Simulation summary

AlB2-type TaB₂ by RPA@r²SCAN (remark: doubtful: it includes the strain energy of another functional's geometry) => formation energy -0.67 eV/atom [experiment: formation enthalpy -209.2 kJ/mol, or -0.72274 eV/atom (298 K)]
Na3ClBr2 (space group P-3m1), at 0.5 GPa by r2SCAN (remark: without LO-TO splitting) => highest zone-center phonon 222 cm-1
WCo₃Al₂ (space group P4/mmm), (001) plane strained biaxially by +1.5% by MS-PBEl => computed band gap 0.00 eV
YNi3Cu2 (space group P6/mmm), -0.75% biaxial strain in the (0001) plane by vdW-DF3-opt2 => volume 13.5 Å³/atom
BaPt₂As (space group I-42d) by HISS (remark: without LO-TO splitting) => highest zone-center phonon 323 cm-1
C38-type MnAlGe, (110) plane strained biaxially by +1% by r²SCAN+rVV10 => density of states within about 0.2 eV of the Fermi level 0.329 states/eV per atom, spin polarisation near the Fermi level 47.91 %, largest spin moment on one atom 2.621 μB, energy relative to the unstrained cell 2.813 meV/atom, mean in-plane stress, positive in tension 2.877 GPa [experiment: unstrained MnAlGe (P4/nmm): ordered moment 1.4 μB (powder, for Mn, neutron diffraction)]
ReB2-type RuB₂, uniaxial strain ∥ [0001]: -1% by r2SCAN => lattice constant a 2.919 Å, lattice constant c 7.173 Å, density 7.696 g/cm³, mean distance to the nearest neighbour 1.960 Å, shortest distance from Ru to its first shell of neighbours 2.177 Å, longest distance from Ru to its first shell of neighbours 2.197 Å [experiment: unstrained RuB2 (Pmmn): density 7.567 g/cm³ (X-ray)]
ZnS (space group P3m1), +5.4% shear strain between [0001] and [1-100] by r2SCAN => lowest optical phonon at the zone centre (negative if imaginary) 33.07 cm⁻¹, mean electronic relative permittivity 5.423, long-wavelength refractive index (mean over directions) 2.329 [experiment: unstrained ZnS (phase not stated): electronic permittivity 5.14 (298 K); unstrained ZnS (β, cubic, F-43m): refractive index 2.368 (single crystal, at 589 nm)]
ScAlF₆ (space group Fm-3m) by HSE06 => computed smallest direct gap 9.242 eV
KLuTe₂ (space group R-3m) by PBEsol => hole mass (harmonic mean over directions) 0.284 m_e, shear modulus (Hill average) 19.54 GPa, Young's modulus (Hill average) 48.50 GPa, elastic constant C11 61.82 GPa, elastic constant C12 16.12 GPa
Cd₂MgSeTe₂ (space group Imm2) by PBEsol => transverse speed of sound in a polycrystal 1.649 km/s, elastic Debye temperature 174.7 K
InScO₃ (space group R3c) by r2SCAN => density 5.601 g/cm³, mean distance to the nearest neighbour 2.084 Å, lattice constant a 5.425 Å, lattice constant c 14.50 Å, mean distance from the In site to its 6 nearest neighbours 2.202 Å
MgZn₂AsClI₂ (space group Pm) by r2SCAN => highest zone-centre vibration of the computed cell 303.8 cm⁻¹, energy of mixing from Zn3AsClI2 and Mg3AsClI2 in the Pm structure -42.97 meV/atom
ZrZnGa₂ (space group P4/mmm) by PBEsol => density of states within about 0.2 eV of the Fermi level 0.241 states/eV per atom, mean Fermi velocity 9.109 10⁵ m/s, shear modulus (Hill average) 72.01 GPa, Young's modulus (Hill average) 178.4 GPa, elastic constant C11 200.8 GPa, elastic constant C12 66.58 GPa
FeSi-type RuSi (space group P213), +3% uniaxial strain along [001] by HSE06 => density 8.264 g/cm³, mean distance to the nearest neighbour 2.368 Å, shortest distance from Ru to its first shell of neighbours 2.368 Å, longest distance from Ru to its first shell of neighbours 2.891 Å, mean transverse strain -0.959 % [experiment: unstrained RuSi (cubic, T^4, P213): density 8.3 g/cm³]
VRuO₄ (space group Cmmm) by PBEsol => formation energy -1.76 eV/atom
Cs2SrMg2S4 (space group C2/m) by r²SCAN+D3(BJ)-ATM (remark: without LO-TO splitting) => highest zone-center phonon 397 cm-1
ScRh₃B₂ (space group P6/mmm) by HSE06 => density of states within about 0.4 eV of the Fermi level 0.299 states/eV per atom
zinc blende BeS (space group F-43m), (110) plane strained biaxially by +2% by OFR2 => volume 14.8 Å³/atom
Xe (space group P63/mmc), at 4.5 GPa by rVV10 => volume 40.5 Å³/atom
Zr₅Nb₃Pd₂ (space group Amm2) by PET-MAD-S 1.6 (machine-learned potential) (remark: doubtful: the cell and its end members may not have kept one structure) => energy of mixing from Nb4Pd and Zr4Pd in the Fmmm structure 99.37 meV/atom
ZrMoGe2Si2 (space group C2/m) by PET-OMAD-S (machine-learned potential) (remark: without LO-TO splitting) => highest zone-center phonon 321 cm-1
WRuAg₂ (space group I-4m2) by r2SCAN => formation energy 0.62 eV/atom
BaEu₄Y (space group P4/mmm) by PBEsol => bulk modulus 17 GPa